First-principles data

According to DFT (r2SCAN), lanthanum scandate (R-3c) has a volume per atom of 13.3 A^3/atom. Measurements on LaScO3 (Pnma) find a volume of 13.31 Å³/atom (diffraction).
At the hybrid DFT (HSE06) level, Cu6TaNbSe8 (P-42m) shows a theoretical minimum direct band gap of 2.563 eV.
At the vdW-DF-cx level, CrBC (R-3m) shows a theoretical band gap of 0.00 eV.
At the DFT (PBEsol) level, Cu2ZnSnS4 (I-42m) (+1.6% uniaxial strain along [001], other dimensions held) shows a theoretical band gap of 0.00 eV.
At the hybrid DFT (HSE06) level, Ni4TiSnO8 (F-43m) (remark: not the ground state) shows a largest single-site spin moment (m_max) of 1.692 μB.
According to DFT (PBE), Cu2CdSnO4 (P4mm) (remark: doubtful) has a magnetization M of 0.03 μB/atom.
According to WC, Na4HgSb2 (R-3m) has a volume per atom of 33.0 A^3/atom.
According to DFT (PBEsol), MnCo3 (R-3m) (biaxial ε∥ = -1%, (0001) plane) has a lattice constant a of 7.833 Å, a lattice parameter c of 2.452 Å, a ρ_calc of 8.861 g/cm3, an average distance from each atom to its closest neighbor of 2.404 Å, a minimum first-shell coordination distance d_min of Co of 2.404 Å and a d_max from Co to its first coordination shell of 2.452 Å.
According to PET-OMat-S+D3(BJ) (machine-learned potential), Mo2S2SeTe (P3m1) (biaxial ε∥ = -1.2%, (0001) plane) has a strain energy Es of 4.175 meV atom⁻¹ and a half-trace of the in-plane stress tensor (compression negative) of -2.830 GPa.
According to PET-OMAD-S+D3(BJ) (machine-learned potential), KSnSb (P6_3mc) has a bulk modulus B of 25 GPa.
At the DFT (PBEsol) level, indium bismuthide (F-43m) shows a ΔHf of 0.05 eV per atom.
According to PBE+D3(BJ), W3NbS8 (P-6m2) has a volume per atom of 17.7 A^3/atom.
At the DFT (PBEsol) level, RbMnSb (P4/nmm) shows a polycrystalline shear wave velocity of 1.699 km s⁻¹ and a Debye temperature ΘD from the average sound velocity of 181.1 K.
According to SevenNet-0 (machine-learned potential), zinc-blende HgSe (F-43m) has a shear modulus (VRH average) of 9.10 GPa, a modulus of elasticity (Hill average) of 25.47 GPa, an elastic stiffness c11 of 48.67 GPa, an elastic stiffness c12 of 38.45 GPa, an elastic stiffness c44 of 13.40 GPa and a VRH Poisson's ratio of 0.399. Measurements on HgSe (F-43m) find a shear modulus of 14.8 GPa (isotropic average of measured elastic constants), a C11 of 62.2 GPa (ultrasonic wave velocities), a C12 of 51 GPa (single crystal), a C44 of 22.01 GPa (300 K, 10 MHz ultrasonic pulse-echo) and a Poisson's ratio of 0.361 (isotropic average of measured elastic constants).
At the PW91 level, TiWTaC3 (C2/c) shows a theoretical band gap of 0.00 eV.
At the rigid-ion Morse (force field) level, Sn2GeSiO8 (I-4) (biaxial ε∥ = +1.6%, (110) plane) shows a strain energy Es of 2.570 meV atom⁻¹ and a half-trace of the in-plane stress tensor (compression negative) of 3.031 GPa.
According to DFT (PBEsol), Sr2BiTaO6 (R-3) has a theoretical band gap of 2.40 eV.
At the DFT (PBE) level, Nb4Pd3P8 (P-4m2) (at 6 GPa) shows a volume per atom of 14.9 A^3/atom.
At the MEAM (force field) level, 3C-aluminum nitride (biaxial ε∥ = -1%, (111) plane) shows a strain energy Es of 2.539 meV atom⁻¹ and a half-trace of the in-plane stress tensor (compression negative) of -3.967 GPa.
At the DFT (PBE) level, KCo2Hg9 (P6/mmm) (-2% [1-100] uniaxial strain) shows a lattice constant a of 8.983 Å, a lattice parameter c of 4.246 Å, a ρ_calc of 10.81 g/cm3, an average distance from each atom to its closest neighbor of 2.867 Å, a minimum first-shell coordination distance d_min of Co of 2.610 Å and a d_max from Co to its first coordination shell of 2.945 Å.
According to DFT (PBE), Ni2InSn (Fm-3m) has a volume per atom of 15.9 A^3/atom.
According to PET-OMat-S (machine-learned potential), Ta2NbC3 (P-6m2) (remark: without LO-TO splitting) has a highest optical phonon frequency at Γ of 669 cm-1.
At the DFT (PBEsol) level, Ca2Cl3Br (P-6m2) shows a conduction-band effective mass of 0.49 m_0.
At the DFT (PBEsol) level, CdZn3Te4 (P-43m) shows a ΔHf of -0.38 eV per atom.
At the HSE03 level, a two-dimensional (2D) nanosheet of tungsten diselenide (lattice fixed to that of WS2) shows an IP of 5.26 eV.
According to MACE-MPA-0 (machine-learned potential), CdMg5O6 (Cm) has a volume per atom of 12.9 A^3/atom.
According to DFT (r2SCAN), Zr3SiO8 (Pmmm) has a ΔHf of -3.15 eV per atom.
At the DFT (PBEsol) level, D022-TiGa3 (I4/mmm) (lattice fixed to that of TiAl3) shows an average distance from each atom to its closest neighbor of 2.698 Å and a Ga-site bond length averaged over the 12 nearest neighbours of 2.810 Å.
At the DFT (LDA) level, gallium antimonide (+0.75% [110] uniaxial strain) shows a strain energy Es of 0.427 meV atom⁻¹ and a uniaxial tensile stress (negative in compression) of 0.648 GPa.
According to DFT (PBEsol), FePtPdNi (Pmmm) has a ΔHf of -0.13 eV per atom.
According to DFT (LDA), a two-dimensional (2D) nanosheet of Sn3Ge5S4Se4 (both in-plane lattice constants changed by +1%) has a hole effective mass (harmonic mean over directions) of 0.221 m_0.
According to PBE+D3(BJ), PtSSe (P3m1) (P3m1-ordered, unlike-pair fraction 12%) has a ρ_calc of 8.568 g/cm3, an average distance from each atom to its closest neighbor of 2.449 Å, a lattice constant a of 3.639 Å and a lattice parameter c of 20.69 Å.